Computed values

| Compound | Space group | Case | Functional | Remark | Result | measured |
|---|---|---|---|---|---|---|
| cubic As1 Au1 Pb1 | P213 | - | PBEsol | - | incompressibility 77 GPa | - |
| orthorhombic Cu1 Hf2 Pd1 Ti2 | Cmmm | (001) plane strained biaxially by -3.6%, remaining dimensions unchanged | CHGNet 0.3.0 (machine-learned potential) | doubtful: it relaxed to a cell whose proportions differ from the given one's by over 8% | strain energy 36.79 meV/atom; average of the two in-plane principal stresses (tension taken as positive) -10.31 GPa | - |
| trigonal Cd2 S1 Se1 | P3m1 | - | PBEsol | - | reciprocal of the direction-averaged inverse hole effective mass 0.231 m₀ | - |
| Zr3Sn2S3Se7 | P3m1 | - | HSE06 | - | theoretical energy gap 1.28 eV | - |
| monoclinic Al3 Ga1 La4 | C2/m | - | PBEsol | - | cell volume per atom 25.1 Å3/atom | - |
| tetragonal C4 Mn1 N6 | P42/mnm | - | DD-RSH-CAM | not the ground state | theoretical energy gap 7.12 eV | - |
| cubic Au1 Na3 Te2 | I4132 | - | M08-SO | - | theoretical energy gap 4.14 eV | - |
| monoclinic Ag1 Cu3 Si2 Te8 Zn2 | C2 | (010)-plane biaxial strain: +0.5% | PET-OMAD-S (machine-learned potential) | - | strain energy 0.244 meV/atom; average of the two in-plane principal stresses (tension taken as positive) 0.296 GPa | - |
| NbFeAs | P-62m | - | SevenNet-0 (machine-learned potential) | not the ground state | cell volume per atom 14.3 Å3/atom | - |
| tetragonal Cd1 Na2 S4 Si1 | I-42m | - | PBEsol | - | elastic constant C13 29.67 GPa; elastic constant C33 66.35 GPa; elastic constant C44 1.79 GPa; Poisson's ratio ν_H in the Hill approximation 0.417 | - |
| orthorhombic K3 Nb1 Se2 Te2 | Fmm2 | - | HSE06 | - | theoretical energy gap 2.00 eV | - |
| bcc Cu | - | - | MACE-MPA-0 (machine-learned potential) | - | cell volume per atom 12.1 Å3/atom | Cu (Fm-3m): volume = 11.83 Å³/atom (diffraction) |
| CoRh4 | I4/m | on the lattice of IrRh4 | PBEsol | - | polycrystalline transverse sound velocity 3.358 km/s; Debye temperature Θ_D from the average sound velocity 464.8 K | - |
| ZnSiO3 | Ibam | +1% uniaxial strain along [001] | PBEsol | - | cell volume per atom 14.0 Å3/atom | unstrained ZnSiO3 (C2/c): volume = 11.05 Å³/atom (diffraction) |
| cubic Ca6 Cr1 O7 S1 | F-43m | - | PBEsol | - | cell volume per atom 14.8 Å3/atom | - |
| triclinic C3H5NTe2 | P-1 | - | rev-vdW-DF2 | doubtful: it includes the strain energy of another functional's geometry | E_f 0.13 eV per atom | - |